Simulation summary

With DFT-r2SCAN, we obtain for MnSrCs2Br6 [Fm-3m] a calculated band gap of 3.47 eV. With r2SCAN-L, we obtain for AlBiS3 [P21/m] (remark: doubtful: it includes the strain energy of another functional's geometry) an energy of formation of -0.81 eV per atom. Calculations on Ca2NaPO [P4/mmm] with r2SCAN+D3(BJ) yield a calculated smallest direct gap of 1.351 eV. With DFT-r2SCAN, we obtain for Zn2AuHf [F-43m] a volume of 16.6 Å³ per atom. With DFT-PBEsol, we obtain for ZnSe [P3m1] (+2% biaxial strain parallel to (0001)) an energy relative to the unstrained cell of 7.061 meV/atom and a mean in-plane stress, positive in tension of 2.463 GPa. Calculations on Ca2PF [Pmmn] (+3% biaxial strain in the (001) plane, other dimensions held) with evGW0@r2SCAN yield a calculated band gap of 2.63 eV. With DFT-HSE06, we obtain for Al3In2N5 [R3m] (-1% biaxial strain parallel to (0001)) a calculated smallest direct gap of 2.063 eV. With DFT-PBEsol, we obtain for AlLiS2 [I-42d] an elastic constant C13 of 42.47 GPa, an elastic constant C33 of 62.83 GPa, an elastic constant C44 of 33.75 GPa, a Poisson's ratio (Hill average) of 0.306, a longitudinal speed of sound in a polycrystal of 6.048 km/s and a transverse speed of sound in a polycrystal of 3.200 km/s. With AM05, we obtain for NiFe2Ti3 [P4/mmm] a density of states within about 0.4 eV of the Fermi level of 0.901 states/eV per atom. With HSE12s, we obtain for TiAl2 [Cmmm] a density of states within about 0.2 eV of the Fermi level of 0.300 states/eV per atom. Calculations on ScY2ZnC [P4/mmm] with PET-MAD-S 1.6 (machine-learned potential) yield a shear modulus (Hill average) of 53.50 GPa, a Young's modulus (Hill average) of 131.4 GPa, an elastic constant C11 of 161.1 GPa, an elastic constant C12 of 28.22 GPa, an elastic constant C13 of 41.24 GPa and an elastic constant C33 of 185.0 GPa. With rMGGAC, we obtain for Sr2LiNS [P4/mmm] (with the lattice vectors of LiCa2NS) (remark: doubtful: so small a gap may close between the k-points) a median energy of the optical transitions of 5.772 eV. With vdW-DF2, we obtain for Ti2Ge [P-62m] a volume of 17.3 Å³ per atom. With DFT-r2SCAN, we obtain for SrCaIr2Fe2Sn4 [C222] (remark: not the ground state) a density of 8.217 g/cm³, a mean distance to the nearest neighbour of 2.765 Å, a lattice constant a of 6.068 Å, a lattice constant b of 11.90 Å, a lattice constant c of 6.149 Å and a mean distance from the Sn site to its first shell of neighbours of 2.651 Å. Calculations on TiGeTe [P4/nmm] (with the lattice vectors of HfGeTe) with DFT-HSE06 (remark: without LO-TO splitting) yield a top optical phonon of 248 cm⁻¹. Calculations on TiCdCu2S2Se2 [Fmm2] with DFT (LDA) yield a volume of 20.6 Å³ per atom. With DFT-r2SCAN, we obtain for Mg3BN3 [P4/mmm] (at 10 GPa) a lattice constant a of 3.006 Å, a lattice constant c of 7.678 Å, a density of 3.010 g/cm³, a mean distance to the nearest neighbour of 1.723 Å, a shortest distance from Mg to its first shell of neighbours of 1.980 Å and a longest distance from Mg to its first shell of neighbours of 2.190 Å. In the lab, Mg3BN3 (hexagonal, Mg3BN3(I), low-pressure phase, P63/mmc) shows a density of 2.4 g/cm³ (calculated from lattice parameters). Calculations on Bi3Sn4Mg2As [Cm] with DFT-PBEsol (remark: doubtful: the cell and its end members may not have kept one structure) yield an energy of mixing from MgSn2As2 and MgSn2Bi2 in the Cmc21 structure of 23.45 meV/atom. With HLE17, we obtain for PdCo2Fe [P4mm] a density of states within about 0.2 eV of the Fermi level of 0.783 states/eV per atom, a mean Fermi velocity of 3.704 10⁵ m/s, a spin polarisation near the Fermi level of -70.65 % and a largest spin moment on one atom of 2.947 μB. With HISS, we obtain for Sr2ZnTeO6 [C2/m] a calculated band gap of 4.42 eV. Experiment gives it a band gap of 4.14 eV (powder, 298 K, diffuse reflectance). Calculations on Zn3Cu2Pt [P4/mmm] with PET-MAD-S 1.6 (machine-learned potential) yield a shear modulus (Hill average) of 37.69 GPa, a Young's modulus (Hill average) of 102.8 GPa, an elastic constant C11 of 165.6 GPa, an elastic constant C12 of 111.1 GPa, an elastic constant C13 of 123.8 GPa and an elastic constant C33 of 122.8 GPa. Calculations on Al3AuY3Si2 [P-62m] with MS-PBEl yield a volume of 19.8 Å³ per atom. Calculations on InBa3N3 [P63/m] with DFT-HSE06 yield a calculated band gap of 1.07 eV. With RPA@PBEsol, we obtain for AlCoRuHf [F-43m] (remark: doubtful: it includes the strain energy of another functional's geometry) an energy of formation of -0.66 eV per atom.